AlOBr in Pca2_1, No. 29 by HSE06+D3 => net magnetic moment 0.0 μB per atom
NbP2O7 in P-1, No. 2 by DFT (r2SCAN) => formation energy -2.5 eV per atom
Fe(OH)Cl in Cmc2_1, No. 36 by r²SCAN+U+rVV10 (remark: the magnetic order is undecided) => net magnetic moment 1.0 μB per atom
LiLa3SnS7 in P6_3, No. 173 by DD-r²SCANH with spin-orbit coupling => excess of the least direct gap over the band gap by DD-r2SCANH 0.23 eV
Pd2GeS4 in P4/nmm by r²SCAN+rVV10 => formation energy -0.3 eV per atom
KVMo2O8 in P-3m1, No. 164 by r²SCAN+rVV10 => volume 16 Å³ per atom
Co4Si3B in R3, No. 146 by DFT (r2SCAN) (remark: the magnetic order is undecided) => net magnetic moment 0.0 μB per atom
Ag7Fe2O2Cl9 in Immm, No. 71 by r²SCAN+U+rVV10 => theoretical band gap 0.0 eV
NaCoS2 in I-42d, No. 122 by DFT (r2SCAN) => largest atomic moment 1.61 μB, magnetisation 0.00 T, size of the spin polarisation at Fermi level 0.0 %, lead of parallel spins over the best other order -151 meV per magnetic atom
LaIrS3 in Pnma, No. 62 by DFT (PBE) => density 7.18 g/cm³, energy above competing phases 9 meV/atom, cohesive energy 5.43 eV/atom
double perovskite Cs2NaBiCl6 by HSEsol => formation energy -1.7 eV per atom
GdYZr3N5 in R3m by DFT (r2SCAN) => volume 13 Å³ per atom
MnGeTe3 in R-3, No. 148, double counting: fixed, kelvin: 600 by PBEsol+DMFT at 600 K with a fixed double counting, paramagnetic => paramagnet's gap by DMFT 0.0 eV, paramagnet's largest lasting local moment along one axis by DMFT 3.9 μB, largest instantaneous local moment along one axis by DMFT 4.03 μB
CrWSi4N8 in Pm, No. 6 by hybrid DFT (HSE06) => theoretical band gap 1.9 eV
SrCu2O2 in I4_1/amd, No. 141, gap: HSE06, wavelength: 589, thickness: 500 by r²SCAN with independent particles and HSE06's gap, where absorption reaches 1 per μm => photon energy at which absorption reaches 1 per μm 3.20 eV
Sr2MnO3F in P4/nmm, No. 129 by hybrid DFT (HSE06) => volume 14 Å³ per atom
Ag4AuSbTe4 in Cc, No. 9 by r²SCAN+rVV10 => formation energy 0.0 eV per atom
Cr3Si11O16Se9 in P-3m1, No. 164 by r²SCAN+rVV10 => formation energy -2.1 eV per atom
Sr2HgP2 in I4/mmm, No. 139 by r²SCAN+rVV10 => density 4.75 g/cm³, energy above competing phases 46 meV/atom, cohesive energy 3.31 eV/atom
Mn2TeO6 in P2_1/c, No. 14 by r²SCAN+U => spin polarisation of a current along its best direction 0.0 %, largest altermagnetic splitting 0.00 eV, mean altermagnetic splitting 0.000 eV, lead of the best altermagnetic order over the best other -13.7 meV per magnetic atom
V2ReO6 in P-31m, No. 162 by DFT (r2SCAN) => bulk modulus 270 GPa
BaCu2Se2 in I4/mmm, No. 139 by r²SCAN+rVV10 => volume 21 Å³ per atom [expt.: volume = 21.52 Å³/atom (diffraction)]
Ra2Mn2O5 in I4/mmm, No. 139 by DFT (r2SCAN) => net magnetic moment 0.0 μB per atom
Pd2AuAl in P4/mmm by the RPA on formation and cohesion (on PBEsol's orbitals) => formation energy by the RPA -0.65 eV per atom, cohesive energy by the RPA 4.02 eV per atom
LaBiOSe2 in P2_1/m, No. 11 by r²SCAN+rVV10 => formation energy -1.9 eV per atom
BaY2BeO5 in I4/mcm, No. 140 by DFT (r2SCAN) => net magnetic moment 0.0 μB per atom
AlTaO4 in Pnc2, No. 30 by DFT (r2SCAN) => net magnetic moment 0.0 μB per atom
Na2HgCl4 in Pbam by DFT (r2SCAN) => net magnetic moment 0.0 μB per atom
Mn3FeSb4 in P6_3/mmc, No. 194 by DFT (r2SCAN) => density 7.03 g/cm³, energy above competing phases 63 meV/atom, cohesive energy 3.18 eV/atom, states at Fermi level 0.59 per eV per atom
RbMnF4 in C2/c by DFT (r2SCAN) => theoretical band gap 1.4 eV
SrGa2SiSe6 in P1, No. 1 by DFT (PBE) => formation energy -0.8 eV per atom
CaMg3Te4 in P-43m, No. 215 by DFT (r2SCAN) => net magnetic moment 0.0 μB per atom